First-principles data

Crystal & Symmetry & System & Functional & Remark & Result & experimental value \\
\hline
hexagonal PdLaSi & P-6m2 & uniaxially strained by +2.4% along [1-100] & DFT-HSE06 & without LO-TO splitting & highest optical phonon frequency at Γ 293 cm^-1 & - \\
monoclinic Pb$_{3}$S$_{2}$Se & C2/c & biaxial ε$_{∥}$ = -0.8%, (001) plane & DFT-r2SCAN & - & ΔE vs. the undeformed cell 0.892 meV atom⁻¹; mean in-plane stress σ$_{∥}$ (positive = tensile) -0.653 GPa & - \\
cubic PbMn & P2$_{1}$3 & - & DFT-PBEsol & without LO-TO splitting & highest optical phonon frequency at Γ 172 cm^-1 & - \\
Zr3Si5 & P-62m & - & DFT-HSE06 & - & theoretical E$_{gap}$ 0.00 eV & - \\
orthorhombic ZnAuCsSe$_{2}$ & Cmme & - & r2SCAN+D4 & - & electron effective mass m* 0.34 m_e & - \\
monoclinic H$_{2}$Pb$_{2}$SOI$_{2}$ & Cm & - & DFT-r2SCAN & - & hole conductivity effective mass (directional harmonic mean) 1.056 m_e & - \\
In6AsP3Sb2 & P1 & - & PET-MAD-S 1.6+D3(BJ) (machine-learned potential) & - & min. optical phonon freq. at Γ (imag. as negative) 41.62 cm^-1 & - \\
monoclinic Ag$_{2}$GeS$_{3}$ & Cc & biaxial ε$_{∥}$ = +1%, (010) plane & DFT-PBEsol & - & V/N 21.7 Å^3/atom & unstrained Ag2GeS3 (Cmc21): volume = 22.06 Å³/atom (diffraction) \\
hexagonal ZnGeN$_{2}$ (zinc germanium nitride) & P6$_{3}$/mmc & - & DFT-PBEsol & - & min. optical phonon freq. at Γ (imag. as negative) -57.49 cm^-1 & - \\
rhombohedral MgCd$_{6}$Te$_{7}$ & R3m & - & DFT-r2SCAN & - & formation energy -0.64 eV per atom & - \\
PtAs & P-3m1 & - & HSE12s & - & theoretical E$_{gap}$ 0.00 eV & - \\
rhombohedral ordered In$_{0.6}$Ga$_{0.4}$As$_{0.2}$Sb$_{0.8}$ & R3m & uniaxially strained by -2.25% along [0001] & SOGGA & - & ΔE vs. the undeformed cell 3.881 meV atom⁻¹; applied uniaxial stress (σ > 0 for tension) -1.766 GPa & - \\
tetragonal ScZn$_{2}$LiO$_{4}$ & I-42m & at the lattice parameters of LiZn$_{2}$AlO$_{4}$ & r2SCAN+D3(BJ) & - & min. optical phonon freq. at Γ (imag. as negative) 147.4 cm^-1; average ε$_{∞}$ 3.724; direction-averaged n(0) 1.930; refractive index difference n$_{e}$ − n$_{o}$ 0.010 & - \\
monoclinic As$_{2}$Se$_{3}$ (arsenic(III) selenide) & C2/m & uniaxially strained by +3% along [100] & rVV10 & without LO-TO splitting & highest optical phonon frequency at Γ 228 cm^-1 & - \\
CsRbHCl & R3m & - & MS-PBEl & - & formation energy -1.09 eV per atom & - \\
RbMgSbI6 & P312 & at 6 GPa & DFT-r2SCAN & - & unit-cell parameter a 7.374 Å; lattice constant c 6.823 Å; ρ$_{calc}$ 5.132 g/cm^3; mean nearest-neighbour (NN) spacing 2.876 Å; distance from rubidium to the closest atom in its first coordination shell 3.249 Å; distance from Rb to its farthest first-shell neighbor 3.249 Å & - \\